Simulation summary

crystal	space group	case	experiment	theory	remark	result
ordered In<sub>0.4</sub>Ga<sub>0.6</sub>N	R3m, rhombohedral	-	-	GFN1-xTB (tight binding)	-	K<sub>0</sub> 90 GPa
ordered InP<sub>0.6</sub>As<sub>0.2</sub>Sb<sub>0.2</sub>	R3m, rhombohedral	-	-	PET-OMAD-S (machine-learned potential)	-	K<sub>0</sub> 55 GPa
LaSnAlTiO6	F-43m	-	-	PET-OMAD-S (machine-learned potential)	-	cell volume per atom 11 Å^3/atom
Pb<sub>2</sub>ZrSnO<sub>6</sub>	Cm, monoclinic	-	-	DFT (PBEsol)	-	effective mass of electrons 0.34 m_e
InSnTe2	P4/mmm	+1% biaxial strain in the (001) plane	-	TPSS	-	calculated band-gap energy 0.0 eV
ordered Sn<sub>0.5</sub>Si<sub>0.25</sub>Ge<sub>0.25</sub>O<sub>2</sub>	Pmmm, orthorhombic	-	-	r2SCAN meta-GGA	-	formation energy -2.0 eV per atom
ScAl5N6	R3	-	-	DFT (PBEsol)	-	effective mass of electrons 0.82 m_e
NbPtTe<sub>4</sub>	P2/m, monoclinic	-	-	PBE+D3(BJ)	-	mean distance d<sub>avg</sub> of the 6 nearest atoms from the Nb site 2.786 Å
ScGa2AlO6	R3	-	-	SevenNet-0 (machine-learned potential)	-	cell volume per atom 10 Å^3/atom
LiBiTi<sub>2</sub>O<sub>6</sub>	R3, rhombohedral	biaxially strained by -1% in the (0001) plane	-	r²SCAN+SOC	doubtful	m<sub>h</sub>* (harmonic average over directions) 2.209 m_e
zirconium(IV) carbide	P6<sub>3</sub>mc, hexagonal	biaxially strained by -2% in the (0001) plane	unstrained ZrC (Fm-3m): density 6730 kg/m³	DFT (PBEsol)	-	length of lattice vector a 3.577 Å; length of lattice vector c 45.59 Å; ρ<sub>calc</sub> 5.428 g/cm3; average nearest-neighbor distance 2.167 Å; smallest first-neighbour distance of carbon 2.155 Å; longest C bond length in the first coordination shell 2.203 Å
Ti4Al2CN	P-3m1	-1% uniaxial strain along [1-100]	-	DFT (PBEsol)	-	average DOS within approximately ±0.2 eV of the Fermi level 0.449 states/eV per atom; strain-induced change in total energy 1.192 meV atom⁻¹; uniaxial tensile stress (negative in compression) -2.839 GPa
cubic perovskite caesium calcium chloride	-	(110) biaxial strain, ε<sub>∥</sub> = +3%, ε<sub>⊥</sub> = 0	-	DFT (PBE)	-	average nearest-neighbor distance 3.000 Å; smallest first-neighbour distance of calcium 2.774 Å; longest Ca bond length in the first coordination shell 2.814 Å
RbScCuN<sub>2</sub>	P-4m2, tetragonal	-	-	MACE-MPA-0 (machine-learned potential)	-	cell volume per atom 19 Å^3/atom
CrTi<sub>2</sub>HfN<sub>4</sub>	P2/m, monoclinic	(001) biaxial strain, ε<sub>∥</sub> = +1.6%, ε<sub>⊥</sub> = 0	-	PET-OMat-S (machine-learned potential)	-	strain-induced change in total energy 8.690 meV atom⁻¹; ⟨σ<sub>∥</sub>⟩ (tension positive) 8.382 GPa
zirconium disulphide	-	2D sheet	-	DFT (PBE)	without LO-TO splitting	maximum zone-center phonon frequency (no LO-TO splitting) 333 cm-1
TlKAs<sub>2</sub>F<sub>12</sub>	P-1, triclinic	-	-	DFT (PBEsol)	-	K<sub>0</sub> 13 GPa
Ba3ZrTi2O9	P4/mmm	-1.5% biaxial strain in the (100) plane	-	DFT (PBEsol)	-	effective mass of electrons 0.63 m_e
4H-carborundum	P6<sub>3</sub>mc, hexagonal	biaxially strained by +1.5% in the (0001) plane	-	r2SCAN meta-GGA	-	strain-induced change in total energy 8.649 meV atom⁻¹; ⟨σ<sub>∥</sub>⟩ (tension positive) 8.734 GPa
AuSbTe<sub>2</sub>	P3m1, trigonal	-	-	DFT (PBEsol)	-	average DOS within approximately ±0.2 eV of the Fermi level 0.339 states/eV per atom
TiNb2MoCo8	P-4m2	+2% biaxial strain in the (100) plane, other dimensions held	-	DFT (PBE)	-	net magnetization 0.4 μ_B/atom
marcasite-type ruthenium diantimonide	-	biaxially strained by -0.75% in the (100) plane	-	DFT (PBEsol)	-	wavenumber of the lowest-lying optical phonon at the Brillouin zone centre (negative if imaginary) 87.43 cm-1
calcium hafnium sulfide	P3m1, trigonal	constrained to the SrHfS<sub>3</sub> lattice	-	GW (G₀W₀@PBE)	-	calculated band-gap energy 2.2 eV
2H-tungsten(IV) selenide	-	biaxially strained by -2% in the (0001) plane	unstrained WSe2 (P63/mmc): volume 20.15 Å³/atom (diffraction)	PBE+D3(BJ)	-	cell volume per atom 19 Å^3/atom
Ti<sub>4</sub>V<sub>3</sub>N<sub>7</sub>	C2/m, monoclinic	-	-	WC	-	average DOS within approximately ±0.4 eV of the Fermi level 0.487 states/eV per atom
Ta<sub>3</sub>CN<sub>2</sub>	C2/m, monoclinic	-	-	r2SCAN meta-GGA	-	average DOS within approximately ±0.4 eV of the Fermi level 0.341 states/eV per atom
MnFePt<sub>6</sub>	P4/mmm, tetragonal	-	-	DFT (PBEsol)	-	ρ<sub>calc</sub> 18.34 g/cm3; average nearest-neighbor distance 2.727 Å; length of lattice vector a 3.871 Å; length of lattice vector c 7.739 Å; mean distance d<sub>avg</sub> of the 12 nearest atoms from the Pt site 2.737 Å
ordered Ba<sub>0.5</sub>Sr<sub>0.5</sub>RuO<sub>3</sub>	Imm2, orthorhombic	-	-	DFT (PBE)	-	longest O bond length in the first coordination shell 2.027 Å
ordered W<sub>0.75</sub>Mo<sub>0.25</sub>O<sub>3</sub>	Pmm2, orthorhombic	biaxially strained by +0.75% in the (001) plane	-	HSE06@PBE	-	calculated minimum vertical band gap 1.959 eV
SrPdZnGe<sub>2</sub>	I-4m2, tetragonal	-	-	DFT (PBEsol)	-	cell volume per atom 19 Å^3/atom
BiMnO3	R3m	-	BiMnO3 (monoclinic perovskite, C2): ordered moment 3.2 μB (for Mn, 20 K, neutron powder diffraction)	r²SCAN+rVV10	-	average DOS within approximately ±0.2 eV of the Fermi level 0.123 states/eV per atom; spin polarization near the Fermi level 100 %; maximum atom-resolved spin moment 3.807 Bohr magnetons
ordered Ge<sub>0.75</sub>Si<sub>0.25</sub>	P-3m1, trigonal	+1.6% uniaxial strain parallel to [0001]	-	Tersoff (force field)	-	cell volume per atom 22 Å^3/atom